SevenNet-0 (machine-learned potential) run on RbClF6 (space group R-3m) (remark: doubtful: it relaxed to a cell whose proportions differ from the given one's by over 8%; without LO-TO splitting) finished: highest optical phonon frequency at Γ = 536 1/cm
PET-OMat-S (machine-learned potential) run on Cu₂ZnSnS₄ (space group No. 42) finished: average volume per atom = 20.3 A^3/atom [expt.: Cu2ZnSnS4 (I-4): volume 20.02 Å³/atom (293 K, diffraction)]
PBEsol run on Pt7Ni (space group Fm-3m), spins alternating (111) planes finished: average DOS within approximately ±0.4 eV of the Fermi level = 1.513 states/eV per atom, largest local spin magnetic moment μ_spin = 0.720 μB, ΔE relative to the ferromagnetic (FM) start = -3.82 meV per Ni atom
DD-RSH-CAM run on SrTiO₃ (space group No. 161) finished: computed minimum vertical band gap = 4.463 eV [expt.: SrTiO3 (cubic perovskite): smallest direct gap 3.75 eV (Γ-Γ)]